First-principles data

Q: What does PBEsol give for NiPt₂Y₃ [P4/mmm]?
A: The computed energy band gap is 0.00 eV.

Q: What does HSE06 give for the (112̄0) FeZrSb surface [P6₃mc] (slab thickness = 8.6 Å)?
A: The computed energy band gap is 0.00 eV.

Task: estimate the PBE0 result for Ga₅N₃As₂ [C2].
Answer: computed energy band gap 2.10 eV

Task: estimate the r²SCAN+D3(BJ)-ATM result for the (100) surface of Mg2ScSn3 [Cmmm] (9.0 Å film).
Answer: computed energy band gap 0.00 eV

Task: estimate the r²SCAN result for WMoRb₂Cl₁₂ [R3̄m] (remark: doubtful: the gap is so narrow that the bands may be crossed or inverted).
Answer: computed energy band gap 0.06 eV

Task: estimate the HISS result for Hf2N2O [P21/m].
Answer: computed energy band gap 2.88 eV

Task: estimate the GW (G0W0 from r²SCAN) result for a sheet of Ga2TeS [P63mc] (2 layers).
Answer: computed energy band gap 1.77 eV

Task: estimate the TM result for CdPb₂SeTe₂ [C2/m].
Answer: computed energy band gap 0.36 eV

Task: estimate the HSE12 result for MgSc2Hf [R-3m].
Answer: computed energy band gap 0.00 eV

Q: What does HSE06 give for a (0001)-oriented film of Al₃Cr (about 9 Å thick, with zinc in place of the outermost aluminum)?
A: The computed energy band gap is 0.00 eV.

Q: What does HSE06 give for the (001) stannic oxide surface [Pnma] (slab thickness = 11.3 Å)?
A: The computed energy band gap is 3.12 eV.
Experiment gives bulk SnO2 (phase not stated) a band gap of 3.6 eV (bulk, approximate).

Q: What does HSE12s give for the (101̄0) GaCoY surface [P6̄2m] (slab thickness = 17.9 Å)?
A: The computed energy band gap is 0.00 eV.

Q: What does HSE12s give for a 2D sheet of CuTlSe [P4/nmm] (number of layers: 2)?
A: The computed energy band gap is 0.79 eV.
As measured, CuTlSe (P4/nmm) has a band gap of 0.56 eV (polycrystal, doped, Arrhenius fit of Hall carrier density).

Q: What does HSE06 give for Au2Zn2In [I4/mmm]?
A: The computed energy band gap is 0.00 eV.

Task: estimate the HSE06 result for Hf3Ti2C2N3 [Imm2].
Answer: computed energy band gap 0.00 eV

Q: What does HISS give for a (0001)-oriented film of CoRu₄ (film thickness ~11 Å, {111}-oriented with respect to the parent cubic axes, Ir in place of the outermost Ru)?
A: The computed energy band gap is 0.00 eV.

Q: What does HSE12s give for the (110) WTa₃HfC₅ surface [I4mm] (slab thickness = 4.5 Å)?
A: The computed energy band gap is 0.00 eV.

Task: estimate the r²SCAN result for the (11-20) surface of PtPd2Ge4 [R-3m] (3.9 Å film).
Answer: computed energy band gap 0.00 eV

Task: estimate the HSE06 result for ordered Zn₀.₃₇₅Cd₀.₆₂₅Te [P1].
Answer: computed energy band gap 1.79 eV

Task: estimate the HSE06 result for the (11-20) surface of RbCaCO3F [P-6m2] (10.2 Å film).
Answer: computed energy band gap 5.43 eV

Task: estimate the HSE06 result for the (100) AuCuRb₂Cl₂Br₄ surface [I4/mmm] (slab thickness = 7.4 Å).
Answer: computed energy band gap 1.58 eV

Task: estimate the r²SCAN result for ZrMn2B2 [I4/mmm].
Answer: computed energy band gap 0.00 eV

Task: estimate the HISS result for the (100) SnGa₂ZnSr surface [Imm2] (slab thickness = 4.5 Å).
Answer: computed energy band gap 0.00 eV

Q: What does M06-HF give for Li₃TeF [Pm3̄m]?
A: The computed energy band gap is 8.74 eV.